DFT (PBE) predicts that Na2VAlO4 (C2/m) (spins ferromagnetic) has a cell volume per atom of 10.2 Å^3/atom.
rigid-ion Morse (force field) predicts that SrAl2SnO6 (I-42m) (under 2 GPa) has a cell volume per atom of 10.3 Å^3/atom.
DFT (PBE) gives Ta2NbVO10 (Pm) (uniaxial [001] strain of +1.5%) a cell volume per atom of 13.8 Å^3/atom.
DFT (PBE) gives Pb5SSe4 (I4/mmm) a cell volume per atom of 29.8 Å^3/atom.
DFT (PBE) predicts that Ba2LaNbS6 (C2/m) has a cell volume per atom of 27.5 Å^3/atom.
DFT (r2SCAN) predicts that rock-salt SrTe has a cell volume per atom of 37.7 Å^3/atom.
DFT-LDA gives Cu2YGaS4 (I-4) a cell volume per atom of 19.7 Å^3/atom.
In experiments on unstrained Ti5Ge3 (P63/mcm), the volume is 16.06 Å³/atom (diffraction). DFT (PBEsol) predicts that Ti5Ge3 (P63/mcm) ((0001) biaxial strain, ε = -2%) has a cell volume per atom of 15.2 Å^3/atom.